Simulation summary

DFT-r2SCAN run on Mo2Si2V (P4/mbm), (001) plane strained biaxially by +2.4% finished: strain along the (001) plane normal = -2.186 %
DFT-HSE06 run on Cl4O2PuRb2 (C2/m), (001) plane strained biaxially by +1.6% finished: magnetic moment per atom = 0.2 Bohr magnetons per atom
DFT-PBEsol run on Al5As6Ga (Pmm2), 1 GPa finished: volume per atom = 23 Å3/atom
DFT-r2SCAN run on Al2MoNbTi (P-1), +1% strain applied along the [001] axis finished: lattice parameter along the a axis = 5.274 Å, b lattice parameter = 5.279 Å, c = 6.975 Å, mass per unit volume = 5.969 g/cc, average nearest-neighbor distance = 2.663 Å, min. Al–1NN distance = 2.629 Å
PBEsol+D3 run on Al2In2P3Sb (Cm) finished: volume per atom = 24 Å3/atom
WC run on Ti2MoPt (P4/mmm) (remark: doubtful) finished: mean Fermi velocity ⟨vF⟩ = 3.192 10⁵ m/s
DFT-PBEsol run on MnPt7 (I4/mmm), +0.5% strain applied along the [110] axis finished: lattice parameter along the a axis = 3.898 Å, c = 15.56 Å, mass per unit volume = 19.95 g/cc, average nearest-neighbor distance = 2.723 Å, min. Mn–1NN distance = 2.714 Å, distance from manganese to the furthest atom in its first coordination sphere = 2.765 Å
DFT-r2SCAN run on Cd5LaY4 (P4/mmm), with the lattice vectors of LaY4In5 finished: average nearest-neighbor distance = 3.261 Å, first-shell ⟨d⟩ at the Cd site = 3.383 Å
GAM run on V4FeAl2O (P-3m1) finished: volume per atom = 12 Å3/atom
DFT-r2SCAN run on O6Sr3W (C2/m), under biaxial strain of +2% in the (010) plane, other dimensions fixed finished: hole conductivity effective mass (directional harmonic mean) = 2.579 mₑ, strain energy per atom = 9.283 meV atom⁻¹, mean in-plane stress (negative in compression) = 5.030 GPa
DFT-r2SCAN run on AlLaRu (C2/m) finished: DOS within ~0.2 eV of EF = 0.585 states/eV per atom, Hill-averaged shear modulus GH = 33.09 GPa, Hill-averaged Young's modulus = 86.30 GPa, Poisson's ratio from the Hill-averaged bulk and shear moduli = 0.304, aggregate compressional wave velocity VP = 4.199 km/s, transverse wave speed cT in a polycrystalline solid = 2.228 km/s
WC run on Ta3W3Mo2 (Immm), +2.4% uniaxial strain along [001] finished: calculated bandgap = 0.0 eV
HSE12 run on antifluorite K2ReCl6 (Fm-3m) (remark: not the ground state) finished: photon energy at which the absorption coefficient reaches 10 μm⁻¹ = 4.996 eV, optical reflectivity at a wavelength of 589 nm = 8.434 %, refractive index at 589 nm = 1.819, extinction coefficient at 589 nm = 0.000, refractive index at 193 nm = 1.818, extinction coefficient at 193 nm = 0.129
DFT-HSE06 run on Al3Ga2Li3Pd (P-62m) finished: C44 = 21.72 GPa, Poisson's ratio from the Hill-averaged bulk and shear moduli = 0.281, aggregate compressional wave velocity VP = 5.329 km/s, transverse wave speed cT in a polycrystalline solid = 2.943 km/s, Debye temperature (elastic) = 392.3 K
PBEsol+U run on CuF6Y (R-3) finished: largest atomic spin magnetic moment = 1.141 μB
DFT-HSE06 run on HfK2Li2Te4 (C2/m) finished: Debye temperature (elastic) = 188.0 K
M11 run on AlCaLaS4 (P21/m) finished: calculated bandgap = 7.3 eV
DFT-PBEsol run on Bi-V finished: volume per atom = 30 Å3/atom [expt.: Bi (R-3m): volume = 34.99 Å³/atom (4 K, diffraction)]
r2SCAN+rVV10 run on Ge3MgS2Se2 (R-3m) finished: hole conductivity effective mass (directional harmonic mean) = 0.160 mₑ
DFT-r2SCAN run on CaO4Sr3 (Pm-3m) finished: volume per atom = 16 Å3/atom
DFT-HSE06 run on HgMg2S4Zn (R3m), ordered, space group R3m, 40% unlike pairs finished: volume per atom = 23 Å3/atom
DFT-PBEsol run on CoFe2Pt3 (P2/m) finished: DOS within ~0.2 eV of EF = 0.860 states/eV per atom, spin polarization around the Fermi energy = -53.88 %, largest atomic spin magnetic moment = 2.887 μB
PET-MAD-S 1.6 (machine-learned potential) run on Cd6HgS3Te4 (R3m) finished: Hill-averaged shear modulus GH = 13.82 GPa, Hill-averaged Young's modulus = 37.57 GPa, C11 = 66.69 GPa, C12 = 33.40 GPa, C13 = 31.93 GPa, C33 = 72.70 GPa
PET-MAD-S 1.6 (machine-learned potential) run on Al4NAs3 (Amm2), at 8 GPa finished: volume per atom = 18 Å3/atom